Computed values

Task: estimate the GGA-PBEsol result for tetragonal WPt₄Ir₃ in No. 139.
Answer: atomic volume 14.7 Å3/atom

Task: estimate the r²SCAN result for monoclinic Sr₂TiIrO₆ in No. 12.
Answer: atomic volume 12.1 Å3/atom

Q: What does r²SCAN give for Sc2Sb in P4/nmm?
A: The atomic volume is 23.3 Å3/atom.
Measurements on it find a volume of 23.09 Å³/atom (293 K, diffraction).

Task: estimate the HSE12 result for AuNi2InSn4 in P-3m1 (+0.5% biaxial strain in the (11-20) plane).
Answer: atomic volume 20.6 Å3/atom

Task: estimate the r2SCAN+SOC result for orthorhombic ordered Mg₀.₅Zn₀.₅LaIn in No. 71.
Answer: atomic volume 27.6 Å3/atom

Q: What does GGA-PBEsol give for Mg4HgTe5 in R-3m (at 4 GPa)?
A: The atomic volume is 24.5 Å3/atom.

Task: estimate the r²SCAN result for tetragonal MgCdBeZnS₄ in No. 82.
Answer: atomic volume 20.1 Å3/atom

Q: What does PET-OMAD-S (machine-learned potential) give for Nb3MoAs6 in Cm (at 3 GPa)?
A: The atomic volume is 17.6 Å3/atom.

Q: What does MACE-MPA-0 (machine-learned potential) give for tetragonal ZrNi₂Si₂ in No. 139?
A: The atomic volume is 13.8 Å3/atom.
When it is measured, the volume is 13.61 Å³/atom (diffraction).

Q: What does r²SCAN give for InBi in P4/nmm?
A: The atomic volume is 31.5 Å3/atom.
Experimentally, it has a volume of 29.88 Å³/atom (diffraction).

Q: What does HSE give for monoclinic In₂Si₂O₇ in No. 12 (+0.8% uniaxial deformation along [001])?
A: The atomic volume is 12.0 Å3/atom.
In the lab, unstrained In2Si2O7 (C2/m) shows a volume of 11.89 Å³/atom (300 K, diffraction).

Q: What does GGA-PBEsol give for KTe3 in C2/m?
A: The atomic volume is 39.3 Å3/atom.

Q: What does GGA-PBEsol give for orthorhombic ordered In₀.₅Ga₀.₅P₀.₅As₀.₅ in No. 25 (ε_biax = -0.8% in the (001) plane)?
A: The atomic volume is 23.8 Å3/atom.

Q: What does PET-MAD-S 1.6 (machine-learned potential) give for orthorhombic ordered Hg₀.₂Cd₀.₈S₀.₆Se₀.₄ in No. 44?
A: The atomic volume is 26.9 Å3/atom.

Task: estimate the MACE-MPA-0 (machine-learned potential) result for tetragonal NaCd₄Bi₃ in No. 123.
Answer: atomic volume 31.6 Å3/atom

Task: estimate the GGA-PBEsol result for monoclinic Sc₂In₂Al₃Sb₇ in No. 8.
Answer: atomic volume 25.0 Å3/atom

Task: estimate the MEAM (force field) result for Fe5CoNi2 in I4/mmm (+2% biaxial strain in the (001) plane).
Answer: atomic volume 11.7 Å3/atom

Task: estimate the MACE-MPA-0 (machine-learned potential) result for orthorhombic Hf₃NbO₈ in No. 65 (+1% uniaxial deformation along [001]).
Answer: atomic volume 10.8 Å3/atom

Q: What does GGA-PBEsol give for orthorhombic Ca₂IrRhZn₄ in No. 38?
A: The atomic volume is 18.1 Å3/atom.

Q: What does MACE-MPA-0 (machine-learned potential) give for RuCu8 in I4/mmm?
A: The atomic volume is 12.3 Å3/atom.

Q: What does r²SCAN give for Ta4V6GeSi in P-3m1 (+1% biaxial strain in the (0001) plane)?
A: The atomic volume is 14.9 Å3/atom.

Q: What does GGA-PBEsol give for cubic NbCr₃C₄ in No. 221 (ε_biax = -1% in the (001) plane)?
A: The atomic volume is 9.0 Å3/atom.

Q: What does r²SCAN give for monoclinic RuPd₂NiSi₄ in No. 6?
A: The atomic volume is 13.7 Å3/atom.

Q: What does HSE give for tetragonal LuZrInAl in No. 99?
A: The atomic volume is 21.8 Å3/atom.

Q: What does r2SCAN+rVV10 give for monoclinic TaSn₂S₄Se₂ in No. 12?
A: The atomic volume is 23.5 Å3/atom.

Task: estimate the PET-MAD-S 1.6 (machine-learned potential) result for monoclinic Ag₄Au₄Al in No. 8 (ε_biax = -2% in the (001) plane).
Answer: atomic volume 17.1 Å3/atom

Task: estimate the r²SCAN result for rhombohedral ordered Ba₃Mo₀.₅W₀.₅O₆ in No. 148.
Answer: atomic volume 18.4 Å3/atom

Q: What does rVV10 give for MnRu2As in P4/mmm (spins parallel)?
A: The atomic volume is 14.1 Å3/atom.

Q: What does GGA-PBEsol give for tetragonal K₂HgGeSe₄ in No. 121?
A: The atomic volume is 27.1 Å3/atom.

Q: What does GGA-PBEsol give for hexagonal Y₃RuSn₃Ge₂ in No. 189 (+1.5% uniaxial deformation along [11̄00])?
A: The atomic volume is 21.7 Å3/atom.

Q: What does WC give for trigonal Cs₆OS₂ in No. 164 (P = 0.5 GPa)?
A: The atomic volume is 33.1 Å3/atom.

Q: What does GGA-PBEsol give for tetragonal SmB₅C in No. 99 (ε_biax = +1% in the (001) plane)?
A: The atomic volume is 9.7 Å3/atom.